Q: What does GGA-PBEsol give for ScCsO2 (P4/nmm)?
A: The birefringence (extraordinary less ordinary index) is 0.026.

Task: estimate the GGA-PBEsol result for K3ClI2 (P-3m1).
Answer: static permittivity 5.6

Q: What does HSE give for PdFe (Fddd) (remark: doubtful: this method may have relaxed the cell to another structure than the given one)?
A: The volume is 14.5 Å³/atom.

Task: estimate the r2SCAN+D3(BJ) result for LiNbO3-type TiMgO3 (-1% isotropic strain within the (10-10) plane).
Answer: mean electronic relative permittivity 4.725 and long-wavelength refractive index (mean over directions) 2.174
When unstrained TiMgO3 (geikielite (hexagonal), R-3) is measured, the refractive index is 2.19 (mean index).

Q: What does PET-OMat-S (machine-learned potential) give for ZnSiAs2 (R3m) (4.5 GPa)?
A: The lowest optical phonon at the zone centre (negative if imaginary) is 49.47 cm⁻¹.

Task: estimate the rSCAN result for HfAg2Cs2S4 (C222).
Answer: hole mass (harmonic mean over directions) 0.916 m_e

Task: estimate the HSE result for Ruddlesden-Popper TiSr2O4 (I4/mmm).
Answer: calculated band gap 3.54 eV
In the lab, it shows a band gap of 3.46 eV (K2MgF4-type layered perovskite, powder, diffuse reflectance spectroscopy).

Q: What does r²SCAN give for NbScO4 (Cmc2_1) (+2.4% isotropic strain within the (001) plane)?
A: The lowest optical phonon at the zone centre (negative if imaginary) is -31.34 cm⁻¹.